DFT results

Q: What does DFT-r2SCAN give for MgBeZnTe3 (P3m1, #156)?
A: The lattice constant a is 4.278 Å, the lattice constant c is 10.68 Å, the density is 4.724 g/cm³ and the mean distance to the nearest neighbour is 2.577 Å.

Task: estimate the DFT-r2SCAN result for TiCoPtGa (I-4m2) (at 8 GPa).
Answer: lattice constant a 3.832 Å, lattice constant c 7.119 Å, density 11.81 g/cm³, mean distance to the nearest neighbour 2.615 Å, shortest distance from Ga to its first shell of neighbours 2.615 Å and longest distance from Ga to its first shell of neighbours 2.710 Å

Experiment gives unstrained Ba3V2O8 (hexagonal, R-3m) a density of 5.14 g/cm³ (298 K). Experiment gives unstrained Ba3V2O8 (R-3m) a = 5.773, c = 21.339 Å (diffraction).
Q: What does DFT-r2SCAN give for gurimite (Ba3V2O8) (+0.75% uniaxial strain along [1-100])?
A: The lattice constant a is 5.818 Å, the lattice constant c is 21.31 Å, the density is 5.144 g/cm³, the mean distance to the nearest neighbour is 1.929 Å, the shortest distance from Ba to its first shell of neighbours is 2.612 Å and the longest distance from Ba to its first shell of neighbours is 2.971 Å.

Q: What does DFT-r2SCAN give for ordered MoSi0.5Ge1.5 (Amm2, #38)?
A: The lattice constant a is 4.653 Å, the lattice constant b is 4.655 Å, the lattice constant c is 8.098 Å, the density is 8.292 g/cm³ and the mean distance to the nearest neighbour is 2.636 Å.

Task: estimate the DFT-r2SCAN result for Cu3Ni (R-3m).
Answer: lattice constant a 7.966 Å, lattice constant c 2.439 Å, density 9.267 g/cm³ and mean distance to the nearest neighbour 2.439 Å

In experiments on Ca2CuO3 (Immm), a = 3.259, b = 3.779, c = 12.239 Å (diffraction, on the paper's own axes) and the density is 4.21 g/cm³ (single crystal, X-ray density).
Q: What does DFT-r2SCAN give for Ca2CuO3 (Immm, #71)?
A: The lattice constant a is 3.248 Å, the lattice constant b is 3.785 Å, the lattice constant c is 12.10 Å, the density is 4.281 g/cm³ and the mean distance to the nearest neighbour is 2.046 Å.

Task: estimate the DFT-r2SCAN result for Ti2ZrVGe2 (P-4m2, #115).
Answer: lattice constant a 3.723 Å, lattice constant c 7.264 Å, density 6.318 g/cm³, mean distance to the nearest neighbour 2.623 Å, shortest distance from Ge to its first shell of neighbours 2.618 Å and longest distance from Ge to its first shell of neighbours 2.750 Å

Q: What does DFT-HSE06 give for ordered In0.2Ga0.4Al0.4As (I-4m2, #119) (-1.5% uniaxial strain along [110])?
A: The lattice constant a is 4.054 Å, the lattice constant c is 29.05 Å, the density is 4.753 g/cm³, the mean distance to the nearest neighbour is 2.478 Å, the shortest distance from Ga to its first shell of neighbours is 2.462 Å and the longest distance from Ga to its first shell of neighbours is 2.473 Å.

Q: What does DFT-r2SCAN give for ordered Mg0.75Zn0.25O (P-6m2, #187) (+3% uniaxial strain along [11-20])?
A: The lattice constant a is 3.452 Å, the lattice constant c is 8.404 Å, the density is 3.782 g/cm³, the mean distance to the nearest neighbour is 2.016 Å, the shortest distance from O to its first shell of neighbours is 2.015 Å and the longest distance from O to its first shell of neighbours is 2.130 Å.

Q: What does r²SCAN+rVV10 give for TaWSe3Te (P3m1, #156)?
A: The lattice constant a is 3.430 Å, the lattice constant c is 13.35 Å, the density is 8.906 g/cm³, the mean distance to the nearest neighbour is 2.596 Å, the shortest distance from Se to its first shell of neighbours is 2.559 Å and the longest distance from Se to its first shell of neighbours is 2.565 Å.

Task: estimate the DFT-r2SCAN result for Cu2CdGeSSe3 (Cm, #8) (at 4 GPa).
Answer: lattice constant a 7.928 Å, lattice constant b 7.953 Å, lattice constant c 6.630 Å, density 5.725 g/cm³, mean distance to the nearest neighbour 2.317 Å and shortest distance from S to its first shell of neighbours 2.226 Å

Task: estimate the DFT-r2SCAN result for Sn2O3 (P21/c, #14) (-1.5% biaxial strain in the (001) plane).
Answer: lattice constant a 7.290 Å, lattice constant b 5.322 Å, lattice constant c 7.749 Å, density 6.889 g/cm³, mean distance to the nearest neighbour 2.066 Å and shortest distance from Sn to its first shell of neighbours 2.031 Å